Calculated properties

| compound | symmetry | system | method | remark | result | observed |
|---|---|---|---|---|---|---|
| Cr(SO4)(OH) | C2/c, no. 15 | - | PBE | - | volume per atom 10.9 Å³/atom | - |
| BeSiN2 | P2/m, no. 10 | - | PBE | - | volume per atom 7.7 Å³/atom | BeSiN2 (Pna21): volume 8.36 Å³/atom (diffraction) |
| ZrTiSi | Pnma, no. 62 | - | r²SCAN | the magnetic order is undecided | total magnetic moment per atom 0.33 μ_B/atom | - |
| PrAgGe | P6_3mc, no. 186 | - | PBE | - | mass density 7.58 g/cm³; formation energy ΔEcp relative to the most competing phases 12 meV per atom; DOS(EF) 0.14 per eV per atom | - |
| Sr2MnP2 | Ibam, no. 72 | - | PBE | - | calculated band gap 0.93 eV | - |
| HgSe | Pa-3, no. 205 | - | PBE | - | mass density 8.36 g/cm³; formation energy ΔEcp relative to the most competing phases 86 meV per atom; crystal binding energy relative to isolated atoms 1.53 eV/atom; DOS(EF) 0.02 per eV per atom | HgSe (F-43m): density 8.25 g/cm³ (300 K), cohesive energy 344 kJ/mol (heats of formation) |
| NaVF6 | R-3, no. 148 | without spin polarization | r2SCAN+U | - | formation enthalpy -2.93 eV/atom | - |
| Ca2BeReN4 | I-4, no. 82 | - | HSE06 | - | calculated smallest valence-to-conduction band separation at the same k-point 0.81 eV | - |
| wurtzite MgTe | P63mc | - | HSE06 | - | calculated band gap 3.31 eV | band gap 3.49 eV (β, wurtzite, direct) |
| CaMnO2 | Fd-3m, no. 227 | - | r2SCAN+U | - | mass density 4.29 g/cm³; formation energy ΔEcp relative to the most competing phases 24 meV per atom | - |
| Ba2CrNpO6 | Fm-3m | - | PBEsol | - | mass density 7.93 g/cm³; DOS(EF) 0.78 per eV per atom | - |
| SrV2O6 | Cc, no. 9 | - | r²SCAN | - | mass density 3.99 g/cm³; formation energy ΔEcp relative to the most competing phases 47 meV per atom; crystal binding energy relative to isolated atoms 5.90 eV/atom | - |
| K2NaInBi2 | Pmc21 | - | r2SCAN+rVV10 | - | formation enthalpy -0.51 eV/atom | - |
| Sr2SeI2 | Pnma, no. 62 | - | HSE06 | - | calculated smallest valence-to-conduction band separation at the same k-point 3.13 eV | - |
| KY(SO4)2 | C2/m, no. 12 | - | HSE06 | - | total magnetic moment per atom 0.00 μ_B/atom | - |
| Mg2NiSi | P6_3/mmc, no. 194 | - | r²SCAN | - | mass density 3.49 g/cm³; formation energy ΔEcp relative to the most competing phases 179 meV per atom; crystal binding energy relative to isolated atoms 3.35 eV/atom; DOS(EF) 0.34 per eV per atom | - |
| RbBaBi | P6_3/mmc, no. 194 | - | r2SCAN+rVV10 | - | total magnetic moment per atom 0.00 μ_B/atom | - |
| TaNbO2N2 | Pc, no. 7 | - | r2SCANh | - | formation enthalpy -2.10 eV/atom | - |
| Cu3PaTe4 | P-43m, no. 215 | - | r²SCAN | - | total magnetic moment per atom 0.00 μ_B/atom | - |
| Zr2Ti6Ta | P6/mmm, no. 191 | - | r²SCAN | - | formation enthalpy 0.07 eV/atom | - |
| Rb2(OH)2·H2O | Pm, no. 6 | - | r2SCAN+rVV10 | - | total magnetic moment per atom 0.00 μ_B/atom | - |
| Cs2SrTa2O7 | I4/mmm, no. 139 | - | r²SCAN | - | total magnetic moment per atom 0.00 μ_B/atom | - |
| Cs2CoPdF6 | P4/mmm, no. 123 | double counting: following, kelvin: 600 | PBEsol+DMFT at 600 K, paramagnetic | - | DMFT spectral gap in the paramagnetic state 3.6 eV; maximum single-axis long-lived local moment of the paramagnetic phase from DMFT 2.9 Bohr magnetons; maximum DMFT instantaneous local moment √⟨m_z²⟩ 2.96 Bohr magnetons | - |
| La(NH2)Te | Pnma, no. 62 | - | r2SCAN+rVV10 | - | total magnetic moment per atom 0.00 μ_B/atom | - |
| U3Rh4Ge4 | Cm, no. 8 | - | r²SCAN | the magnetic order is undecided | total magnetic moment per atom 0.58 μ_B/atom | - |
| K2Na2O(O2) | P-6m2, no. 187 | - | r²SCAN | - | mass density 2.55 g/cm³; formation energy ΔEcp relative to the most competing phases 73 meV per atom; crystal binding energy relative to isolated atoms 2.95 eV/atom | - |
| Y2Rh3Sn5 | Ibam | - | r²SCAN | - | total magnetic moment per atom 0.00 μ_B/atom | - |
| CsMnF4 | P4/mbm, no. 127 | - | r2SCAN+rVV10 | the magnetic order is undecided | largest atomic magnetic moment 3.25 Bohr magnetons; magnetization 0.47 T; FM stabilisation energy against the most favourable competing order 0.1 meV per magnetic atom | CsMnF4 (phase not stated): ordered moment 4.04 μB (for Mn, 2.2 K, neutron powder diffraction) |
| GaIrO4 | Cmmm, no. 65 | - | r²SCAN | - | total magnetic moment per atom 0.00 μ_B/atom | - |
| VRh2Al2 | P4mm, no. 99 | - | PBEsol | - | fully quasi-harmonic average linear thermal expansivity at room temperature using the PBEsol functional 9.0 ×10⁻⁶ K⁻¹; magnitude ratio of negative to positive mode contributions to the CTE at room temperature (PBEsol) 0.0 % | - |
| Li2VIO7 | P1, no. 1 | - | r2SCAN+U | - | volume per atom 11.3 Å³/atom | - |
| Na3LaBr6 | R3, no. 146 | - | r²SCAN | - | formation enthalpy -1.98 eV/atom | - |